First-principles data

When elpasolite Cs$_{2}$KYF$_{6}$ is calculated with PBEsol, the calculated lowest direct band-gap energy E$_{dir}$ is 7.006 eV.
When a sheet of GeSe (+1.5% biaxial strain in its plane) is calculated with r²SCAN+rVV10, the calculated lowest direct band-gap energy E$_{dir}$ is 1.224 eV.
We ran GLLB-SC on TiSi$_{2}$O$_{6}$ in #15 and found that its calculated lowest direct band-gap energy E$_{dir}$ is 5.770 eV.
When S (sulfur) in #154 is calculated with PBE+D3(BJ), the calculated lowest direct band-gap energy E$_{dir}$ is 2.196 eV.
We ran AM05 on InGaZnO$_{4}$ (IGZO) in #160 (-1% uniaxial strain along [11-20]) and found that its calculated lowest direct band-gap energy E$_{dir}$ is 1.221 eV. Experiment gives unstrained InGaZnO4 (R-3m) a band gap of 3.27 eV (powder, optical gap).
We ran HSE06@PBE on CdZnTe2 in R3m (-3.6% biaxial strain in the (0001) plane) and found that its calculated lowest direct band-gap energy E$_{dir}$ is 1.303 eV.
When Mg2AsI in R3m (+1.5% uniaxial strain along [11-20]) is calculated with HSE06@PBE, the calculated lowest direct band-gap energy E$_{dir}$ is 1.440 eV.
When Mg$_{2}$Pb$_{2}$SeTe$_{3}$ in #42 is calculated with r2SCAN, the calculated lowest direct band-gap energy E$_{dir}$ is 1.503 eV.
We ran PBEsol on RbNbN2 in R-3m and found that its calculated lowest direct band-gap energy E$_{dir}$ is 1.254 eV.
When Mg3Zn3Al4N8 in C2 (+1.5% uniaxial strain along [010]) is calculated with r2SCAN, the calculated lowest direct band-gap energy E$_{dir}$ is 2.625 eV.
We ran HSE06@PBE on GeSi$_{2}$O$_{6}$ in #21 and found that its calculated lowest direct band-gap energy E$_{dir}$ is 6.454 eV.
We ran PBE0 on ordered SnS0.25Se0.25Te0.5 in P2/m, no. 10 (-3% (001) biaxial strain) (remark: doubtful: the step to a band edge, which was taken from another method's bands, may not hold here) and found that its calculated lowest direct band-gap energy E$_{dir}$ is 1.082 eV.
When rock-salt lithium chloride (+2.4% biaxial strain in the (110) plane) is calculated with GW (G0W0 from PBE), the calculated lowest direct band-gap energy E$_{dir}$ is 8.887 eV. In the lab, unstrained LiCl (rock-salt, Fm-3m) shows a band gap of 9.5 eV (approximate).
When Cs2AgBiBr6 in Fm-3m (-0.8% biaxial strain in the (001) plane) is calculated with PBEsol, the calculated lowest direct band-gap energy E$_{dir}$ is 2.204 eV. As measured, Cs2AgBiBr6 (Fm-3m) has a smallest direct gap of 2.5 eV (film, optical absorption).
We ran HSE06 on a sheet of TiS2 and found that its calculated lowest direct band-gap energy E$_{dir}$ is 1.175 eV.
We ran GW (G0W0 from PBE) on trigonal antimony triiodide and found that its calculated lowest direct band-gap energy E$_{dir}$ is 2.746 eV. In the lab, it shows a band gap of 2.2 eV.
When MgCdHg2Te4 in Pmm2 (+0.75% uniaxial strain along [001]) is calculated with HSE06@PBE, the calculated lowest direct band-gap energy E$_{dir}$ is 0.967 eV.
When cubic perovskite cesium magnesium fluoride (+3% uniaxial strain along [111]) is calculated with PBE+D3(BJ), the calculated lowest direct band-gap energy E$_{dir}$ is 6.675 eV.
We ran PBE on rhombohedral bismuth ferrite and found that its calculated lowest direct band-gap energy E$_{dir}$ is 1.068 eV.
When lutetium indium tantalum oxide (LuInTa$_{2}$O$_{8}$) in #3 (+3% biaxial strain in the (001) plane, other dimensions held) is calculated with HSE06@PBE, the calculated lowest direct band-gap energy E$_{dir}$ is 5.265 eV.
We ran LDA on NiPS3 in C2/m (+4.5% shear strain between [100] and [010]) and found that its calculated lowest direct band-gap energy E$_{dir}$ is 0.497 eV. In the lab, unstrained NiPS3 (monoclinic layered, C2/m) shows a band gap of 1.8 eV (single crystal, spectroscopic ellipsometry).
When Al3AsSb2 in P3m1 is calculated with revTPSS, the calculated lowest direct band-gap energy E$_{dir}$ is 0.623 eV.
When 4H-silicon carbide (+2% biaxial strain in the (11-20) plane) is calculated with GW (G0W0 from PBEsol), the calculated lowest direct band-gap energy E$_{dir}$ is 4.062 eV. In experiments on unstrained SiC (3C, F-43m), the smallest direct gap is 5.8 eV (X5v-X1c critical point transition, assigned with band calculation, reflectivity).
We ran PBEsol on Sc5InN6 in Cmmm (+2% biaxial strain in the (100) plane) and found that its calculated lowest direct band-gap energy E$_{dir}$ is 0.457 eV.